Computed values

As measured, AuSn (P63/mmc) has a = 4.323, c = 5.517 Å (δ) and a density of 11.833 g/cm³ (287.8 K, specific gravity of alloy at this composition). At the r2SCAN level, δ-AuSn (P63/mmc) shows a lattice constant a of 4.357 Å, a c lattice constant of 5.595 Å, a mass density of 11.39 g/cm^3 and a mean NN distance of 2.838 Å.

In experiments on Br2 Cd1 (hexagonal), the density is 5.192 g/cm³. According to r2SCAN+D3(BJ), rhombohedral Br2 Cd1 (R-3m) has a lattice constant a of 3.989 Å, a c lattice constant of 37.84 Å, a mass density of 5.203 g/cm^3, a mean NN distance of 2.784 Å and an average distance from Br to its 3 nearest neighbors of 2.784 Å.

As measured, Ca1 Cd2 Sb2 (P-3m1) at ambient pressure has a = 4.649, c = 7.597 Å (diffraction). According to r2SCAN, trigonal Ca1 Cd2 Sb2 (P-3m1) (under an applied pressure of 4 GPa) has a lattice constant a of 4.578 Å, a c lattice constant of 7.386 Å, a mass density of 6.298 g/cm^3, a mean NN distance of 2.897 Å, a shortest bond length from Cd to its first coordination sphere of 2.833 Å and a largest Cd–ligand distance in the first coordination shell of 3.261 Å.

According to r2SCAN+D3(BJ), monoclinic Bi1 Sb1 Se1 Te2 (P2/m) (+1.5% uniaxial strain parallel to [010]) has a lattice constant a of 7.346 Å, a cell length b of 4.310 Å, a c lattice constant of 10.43 Å, a mass density of 6.868 g/cm^3, a mean NN distance of 3.002 Å and a shortest bond length from Bi to its first coordination sphere of 3.046 Å.

In the lab, Co1 Si2 (C1, Fm-3m) at ambient pressure shows a density of 4.98 g/cm³. According to r2SCAN, tetragonal Co1 Si2 (I4/mcm) (under an applied pressure of 1.5 GPa) has a lattice constant a of 5.421 Å, a c lattice constant of 4.791 Å, a mass density of 5.430 g/cm^3, a mean NN distance of 2.367 Å, a shortest bond length from Si to its first coordination sphere of 2.367 Å and a largest Si–ligand distance in the first coordination shell of 2.430 Å.

At the r2SCAN level, CdZn4S4Se (R3m) shows a lattice constant a of 3.891 Å, a c lattice constant of 48.54 Å, a mass density of 4.548 g/cm^3 and a mean NN distance of 2.370 Å.

According to r2SCAN, orthorhombic Cd2 Pb1 S3 (Imm2) (+4.5% uniaxial strain parallel to [001]) has a lattice constant a of 4.168 Å, a cell length b of 12.95 Å, a c lattice constant of 6.343 Å, a mass density of 5.125 g/cm^3, a mean NN distance of 2.594 Å and a shortest bond length from S to its first coordination sphere of 2.546 Å.

According to r2SCAN, Si3CGe2 (I-4m2) has a lattice constant a of 3.623 Å, a c lattice constant of 15.62 Å, a mass density of 3.913 g/cm^3, a mean NN distance of 2.193 Å, a shortest bond length from C to its first coordination sphere of 2.065 Å and a largest C–ligand distance in the first coordination shell of 2.065 Å.